First-principles data

r²SCAN gives CdZnTe2 (P3m1) a heat of formation of -0.54 eV per atom.
PBE predicts that intermetallic YSc (P-6m2, no. 187) has a D(E) averaged from about 0.2 eV below to about 0.2 eV above EF of 1.956 states/eV per atom and a mean Fermi speed of 2.362 10⁵ m/s.
LAK predicts that corundum-type In2O3 (R-3c) has an atomic volume of 13.1 A^3/atom. As measured, it has a volume of 12.61 Å³/atom (diffraction).
PBEsol gives titanium sulfide (TiS2) (P63/mmc, no. 194) (external pressure of 4 GPa) a density of states at the Fermi level of 0.303 states/eV per atom and a relative enthalpy ΔH vs. the P42/nmc polymorph of -162.9 meV atom⁻¹.
GW (G0W0 from PBEsol) predicts that ordered In0.75Ga0.25Se (P3m1, no. 156) has a computed min. direct gap of 0.872 eV.
PET-OMat-S (machine-learned potential) gives hcp Co (P63/mmc, no. 194) a bulk modulus of 151 GPa. In experiments on Co (P63/mmc), the bulk modulus is 183 GPa.
r²SCAN predicts that ordered Cs0.75Rb0.25 (Fm-3m, no. 225) (+2% (111) biaxial strain, out-of-plane dimension fixed) has a D(E) averaged from about 0.2 eV below to about 0.2 eV above EF of 0.994 states/eV per atom and a mean Fermi speed of 4.789 10⁵ m/s.
r2SCAN+rVV10 gives ordered W0.75Mo0.25O3 (P4, no. 75) ((001) in-plane biaxial strain of -1%) an electron effective mass m* of 0.29 m₀.
PBE gives zinc gallium silicide (Zn2GaSi) (Fm-3m, no. 225) (external pressure of 8 GPa) (remark: doubtful: the k-mesh, or the interpolation on it, may be too coarse) a D(E) averaged from about 0.2 eV below to about 0.2 eV above EF of 0.411 states/eV per atom and a mean Fermi speed of 11.09 10⁵ m/s.
PBEsol gives gold oxide (AuO2) (Fm-3m, no. 225) an atomic volume of 11.2 A^3/atom.
PBE+U gives sodium copper nickel fluoride (Na4CuNiF8) (I4/mcm, no. 140) a magnetization M of 0.21 μB per atom.
PBEsol gives In2BAs3 (P3m1, no. 156) an atomic volume of 23.1 A^3/atom.